Simulation summary

DFT-r2SCAN gives TiTa₂NbN₄ in #10 (at 6 GPa) an atomic volume of 10.3 Å3/atom.
PBE+D3(BJ) predicts that TiSnSe₄ in #10 (-2% biaxial strain in the (100) plane) has an atomic volume of 22.9 Å3/atom.
PBE+U predicts that GdCr₂Cu₄Ge₆ in #35 has an atomic volume of 15.2 Å3/atom.
DFT-r2SCAN gives ordered Ge₀.₅Si₀.₅O₂ in #65 (+3% uniaxial strain along [100]) an atomic volume of 8.7 Å3/atom.
PET-OMAD-S (machine-learned potential) gives In2GaAlO4 in P-31m an atomic volume of 12.3 Å3/atom.
MACE-MPA-0 (machine-learned potential) predicts that ordered Mg₀.₇₅Zn₀.₂₅O in #160 (-1% biaxial strain in the (0001) plane) has an atomic volume of 9.7 Å3/atom.
DFT-PBE predicts that HfSnO₄ in #115 has an atomic volume of 11.7 Å3/atom.
DFT (LDA) gives PdS₂ in #61 an atomic volume of 17.6 Å3/atom. Experiment gives it a volume of 18.99 Å³/atom (diffraction).
DFT-r2SCAN predicts that CsCl-type RhIn in #221 has an atomic volume of 16.5 Å3/atom. As measured, it has a volume of 16.32 Å³/atom (diffraction).
EAM (force field) predicts that PdAg in P-6m2 has an atomic volume of 15.8 Å3/atom.
DFT-PBEsol predicts that ordered Cd₀.₇₅Hg₀.₂₅S in #156 has an atomic volume of 25.0 Å3/atom.
CHGNet 0.3.0 (machine-learned potential) gives NaLaRuTaO₆ in #216 an atomic volume of 12.7 Å3/atom.